Computed values

[PBEsol] Ca3GeNi7Si (space group R3m): V/N = 14.5 Å^3/atom
[MACE-MPA-0 (machine-learned potential)] Cs4O4Rh (space group C2/m): bulk modulus = 18 GPa
[HSE06] zirconia (space group Pnma): theoretical smallest valence-to-conduction band gap at the same k-point = 5.998 eV [observed: ZrO2 (monoclinic, P21/c): smallest direct gap = 5.3 eV (electron energy loss spectroscopy)]
[MACE-MPA-0 (machine-learned potential)] AuFePd6 (space group P4/mmm): bulk modulus = 156 GPa
[rev-vdW-DF2] Hf2NbSe3Te3 (space group P3m1), -1% isotropic strain within the (0001) plane: mean density of states in a window of roughly ±0.2 eV centred on EF = 0.463 states/eV per atom, E_strain = 2.084 meV per atom, mean in-plane stress σ∥ (positive = tensile) = -1.172 GPa
[HSE06] MnO5Se (space group C2/c): theoretical band-gap energy = 1.63 eV
[r²SCAN+D3(BJ)] C8H6Se2 (space group P21/c), at 3 GPa: theoretical band-gap energy = 2.24 eV
[PBEsol] Ag2Se2SiTe2Zn (space group C2), -1% [100] uniaxial strain: E_strain = 0.357 meV per atom, uniaxial stress (tension positive) = -0.388 GPa
[AM05] WC-type zirconium monotelluride, +3% strain along the [1-100] axis, no transverse cell relaxation (remark: doubtful: the average over energy may be far from the value at the Fermi level itself, and can even change the other way): mean density of states in a window of roughly ±0.2 eV centred on EF = 0.179 states/eV per atom
[WC] Sc2CuAgO4 (space group P-6m2) (remark: doubtful): orientationally averaged effective hole mass (harmonic average) = 6.267 m_0
[r²SCAN] Cu2InSn (space group Pmc21): V/N = 17.8 Å^3/atom
[LDA] CdSSeSn (space group Pmm2), at p = 8 GPa: mean density of states in a window of roughly ±0.2 eV centred on EF = 0.238 states/eV per atom